{"compound": "HfNb3Si4", "space_group": "#47", "method": "PET-MAD-S 1.6 (machine-learned potential)", "volume [Å³ per atom]": 16.2}
{"compound": "Mg4ReN4", "space_group": "#215", "system": "-1.5% biaxial strain parallel to (001)", "method": "GGA-PBEsol", "volume [Å³ per atom]": 12.2}
{"compound": "27R-SiC", "space_group": "R3m", "system": "-1.2% biaxial strain in the (0001) plane", "method": "EDIP (force field)", "volume [Å³ per atom]": 10.2, "experiment": "unstrained SiC (27-layer polytype, R3m): volume = 10.34 Å³/atom (diffraction)"}
{"compound": "B6N5P", "space_group": "Cm", "method": "MACE-MPA-0 (machine-learned potential)", "volume [Å³ per atom]": 6.9}